Simulation summary

[r²SCAN] cubic CsPdBr₃ (Pm3̄m): cell volume per atom = 29.3 Å3/atom
[PBE] tetragonal HfPd₂ (I4/mmm): cell volume per atom = 17.2 Å3/atom
[PBE] monoclinic La₃Al₂I₂ (C2/m): cell volume per atom = 33.0 Å3/atom [observed: volume 32.04 Å³/atom (diffraction)]
[r²SCAN] AgTiO3 (Pbcm): cell volume per atom = 12.2 Å3/atom
[r²SCAN+rVV10] tetragonal ordered In₀.₅Al₀.₅Te (I4/mcm): cell volume per atom = 30.3 Å3/atom
[r²SCAN] tetragonal NaCoAs (P4/nmm): cell volume per atom = 17.4 Å3/atom
[r²SCAN+rVV10] tetragonal FrCs₂AgAt₄ (I4̄m2): cell volume per atom = 47.3 Å3/atom
[r²SCAN] RbB5C (P4mm), no spin: cell volume per atom = 10.4 Å3/atom
[r²SCAN+rVV10] perovskite CaZrS₃ (Pnma): cell volume per atom = 22.0 Å3/atom
[r²SCAN] orthorhombic YAcS₃ (Pnma): cell volume per atom = 24.6 Å3/atom
[r²SCAN+rVV10] trigonal Ag₂HgSe₂ (P3̄m1): cell volume per atom = 22.1 Å3/atom
[PBE] monoclinic CsBaSbSe₄ (P2₁/m): cell volume per atom = 39.2 Å3/atom